formula	symmetry	functional	result	observed
La4O4S3	Amm2, No. 38	DFT-r2SCAN	refractive indices for light polarised (along a) 2.537; refractive indices for light polarised (along b) 2.231; refractive indices for light polarised (along c) 2.154	-
Zn4O3S	I-42m, No. 121	DFT-r2SCAN	refractive indices for light polarised (across c) 2.203; refractive indices for light polarised (along c) 2.236	-
LiC3O3N3H3Cl	R3m, No. 160	r2SCAN and r2SCAN+rVV10	refractive indices for light polarised (across c) 1.691; refractive indices for light polarised (along c) 1.413	-
MgGaON	Pca21, No. 29	DFT-r2SCAN	refractive indices for light polarised (along a) 2.020; refractive indices for light polarised (along b) 1.944; refractive indices for light polarised (along c) 2.056	-
AgCuAl2Te4	I-4, No. 82	DFT-r2SCAN	refractive indices for light polarised (across c) 2.863; refractive indices for light polarised (along c) 2.848	-
Pb2TiO(SeO3)2ClF	P21, No. 4	DFT-r2SCAN	refractive indices for light polarised (at θ = 60° from z and φ = 180° from x) 1.957; refractive indices for light polarised (at θ = 30° from z and φ = 0° from x) 2.061; refractive indices for light polarised (along b) 2.164	-
Ba2BiInS5	Cmc21, No. 36	r2SCAN and r2SCAN+rVV10	refractive indices for light polarised (along a) 2.642; refractive indices for light polarised (along b) 2.448; refractive indices for light polarised (along c) 2.405	-
Cu3TaTe2Se2	Cmm2, No. 35	r2SCAN and r2SCAN+rVV10	refractive indices for light polarised (along a) 2.869; refractive indices for light polarised (along b) 2.759; refractive indices for light polarised (along c) 2.766	-
BaSrMgP2	Cmc21, No. 36	DFT-r2SCAN	refractive indices for light polarised (along a) 2.743; refractive indices for light polarised (along b) 2.661; refractive indices for light polarised (along c) 2.737	-
okayamalite (Ca2SiB2O7)	-	DFT-r2SCAN	refractive indices for light polarised (across c) 1.731; refractive indices for light polarised (along c) 1.728	-
K2Se3	Cmc21	DFT-r2SCAN	refractive indices for light polarised (along a) 2.796; refractive indices for light polarised (along b) 1.879; refractive indices for light polarised (along c) 2.438	-
Cu2WTe4	I-42m, No. 121	DFT-r2SCAN	refractive indices for light polarised (across c) 3.331; refractive indices for light polarised (along c) 3.077	-
ordered MgSe0.5S0.5	P3m1, No. 156	DFT-r2SCAN	refractive indices for light polarised (across c) 1.995; refractive indices for light polarised (along c) 2.016	-
KNdSiS4	P21	DFT-r2SCAN	refractive indices for light polarised (at θ = 3° from z and φ = 0° from x) 1.940; refractive indices for light polarised (along b) 2.142; refractive indices for light polarised (at θ = 87° from z and φ = 180° from x) 2.198	-
orthorhombic ε-Ga2O3	-	DFT-r2SCAN	refractive indices for light polarised (along a) 1.985; refractive indices for light polarised (along b) 1.968; refractive indices for light polarised (along c) 1.959	Ga2O3 (Pna21): refractive index = 1.98 (film, 273 nm, at 633 nm, spectroscopic ellipsometry), refractive index = 1.94 (film, 185 nm, at 633 nm, spectroscopic ellipsometry)
ZnGa2SeS3	P1, No. 1	DFT-r2SCAN	refractive indices for light polarised (at θ = 89° from z and φ = −132° from x) 2.396; refractive indices for light polarised (at θ = 73° from z and φ = −42° from x) 2.403; refractive indices for light polarised (at θ = 17° from z and φ = 136° from x) 2.427	-
ordered CdTe0.5Se0.5	P-4m2, No. 115	DFT-r2SCAN	refractive indices for light polarised (across c) 2.667; refractive indices for light polarised (along c) 2.664	-
tetragonal spinel LiZnNbO4	P4322	DFT-r2SCAN	refractive indices for light polarised (across c) 2.038; refractive indices for light polarised (along c) 2.083	-
cinnabar-type HgSe	-	DFT-r2SCAN	refractive indices for light polarised (across c) 3.049; refractive indices for light polarised (along c) 3.430	HgSe (F-43m): refractive index = 3.46 (at 589 nm)
CdBeSe2	Pmc21, No. 26	DFT-r2SCAN	refractive indices for light polarised (along a) 2.417; refractive indices for light polarised (along b) 2.496; refractive indices for light polarised (along c) 2.483	-
AgInGeSe4	I-4, No. 82	r2SCAN and r2SCAN+rVV10	refractive indices for light polarised (across c) 2.655; refractive indices for light polarised (along c) 2.678	-
MgZnTeSe	R3m, No. 160	DFT-r2SCAN	refractive indices for light polarised (across c) 2.441; refractive indices for light polarised (along c) 2.356	-
In2Se2S	I41md, No. 109	r2SCAN and r2SCAN+rVV10	refractive indices for light polarised (across c) 2.235; refractive indices for light polarised (along c) 2.188	-
Na2In2SiS6	Cc, No. 9	DFT-r2SCAN	refractive indices for light polarised (along b) 1.950; refractive indices for light polarised (at θ = 53° from z and φ = 0° from x) 2.037; refractive indices for light polarised (at θ = 37° from z and φ = 180° from x) 2.128	-
ordered Ge0.5Si0.5O2	I-4, No. 82	DFT-r2SCAN	refractive indices for light polarised (across c) 1.537; refractive indices for light polarised (along c) 1.546	-
K3La(AsO4)2	P21	DFT-r2SCAN	refractive indices for light polarised (at θ = 87° from z and φ = 180° from x) 1.666; refractive indices for light polarised (along b) 1.714; refractive indices for light polarised (at θ = 3° from z and φ = 0° from x) 1.716	-
Y2Zr8O19	P-4m2, No. 115	DFT-r2SCAN	refractive indices for light polarised (across c) 2.250; refractive indices for light polarised (along c) 2.169	Zr0.8Y0.2O1.9 (alloy, Fm-3m): refractive index = 1.93 (film, visible range, approximate, packing density about 0.90, transmittance and reflectance fit)
CaB2N2H10	C2	DFT-r2SCAN	refractive indices for light polarised (at θ = 5° from z and φ = 180° from x) 1.653; refractive indices for light polarised (along b) 1.680; refractive indices for light polarised (at θ = 85° from z and φ = 0° from x) 1.696	-
C10H24BrN2NaO5	C2, No. 5	DFT-r2SCAN	refractive indices for light polarised (at θ = 52° from z and φ = 180° from x) 1.558; refractive indices for light polarised (at θ = 38° from z and φ = 0° from x) 1.592; refractive indices for light polarised (along b) 1.599	-
Pb3Ga3Ge2SbO14	P321, No. 150	DFT-r2SCAN	refractive indices for light polarised (across c) 2.033; refractive indices for light polarised (along c) 2.020	-
Ba5(BO3)3(CN)	C2221, No. 20	DFT-r2SCAN	refractive indices for light polarised (along a) 1.759; refractive indices for light polarised (along b) 1.767; refractive indices for light polarised (along c) 1.740	-
CuH10C10P2O2I	C2, No. 5	r2SCAN and r2SCAN+rVV10	refractive indices for light polarised (at θ = 24° from z and φ = 0° from x) 1.717; refractive indices for light polarised (along b) 1.907; refractive indices for light polarised (at θ = 66° from z and φ = 180° from x) 1.997	-